DFT results

- Ba2TaSnO6 [P4/mmm], -1.5% uniaxial strain along [110]: MACE-MPA-0 (machine-learned potential) strain energy 2.000 meV per atom, applied uniaxial stress (σ > 0 for tension) -2.854 GPa
- L12 Rh3Ta, +1.2% uniaxial strain along [001]: LDA cell volume per atom 14.1 Å3/atom; vs experiment: unstrained Rh3Ta (Pm-3m): volume 14.38 Å³/atom (diffraction)
- Ba2CdIn2O6 [C2/m]: PBEsol+D3(BJ) formation energy per atom -1.75 eV atom⁻¹
- rhombohedral perovskite AlLaO3: PET-OMat-S (machine-learned potential) cell volume per atom 11.1 Å3/atom; vs experiment: volume 10.85 Å³/atom (diffraction)
- ZnCdRbCsF6 [F-43m, cubic]: CAM-B3LYP transverse sound velocity vt of the polycrystalline aggregate 2.464 km s⁻¹, Debye temperature ΘD from the average sound velocity 324.9 K
- ZnY2BaSe5 [I4/mcm, tetragonal]: PET-MAD-S 1.6 (machine-learned potential) Hill shear modulus 30.39 GPa, Hill Young's modulus EH 77.77 GPa, C11 91.23 GPa, C12 44.33 GPa, C13 35.72 GPa, C33 116.2 GPa
- NiSrSO6 [P312, trigonal]: HISS+SOC computed bandgap 3.96 eV
- GaInPAs [Pmm2, orthorhombic]: PET-OMAD-S (machine-learned potential) cell volume per atom 24.0 Å3/atom
- CdAuLaSb2 [P3m1, trigonal]: PET-MAD-S 1.6 (machine-learned potential) B0 50 GPa
- NiWO4 [P-1]: MACE-MPA-0 (machine-learned potential) (remark: not the ground state) minimum optical phonon frequency ω_min at the Γ point (imaginary modes negative) 107.3 cm⁻¹
- Al2ZnO4 spinel [Fd-3m, cubic], -2% biaxial strain in the (110) plane: optB88-vdW strain energy 9.491 meV per atom, mean biaxial stress (tension positive) -7.920 GPa
- NaCO3 [R-3c, rhombohedral]: SevenNet-l3i5 (machine-learned potential) cell volume per atom 13.5 Å3/atom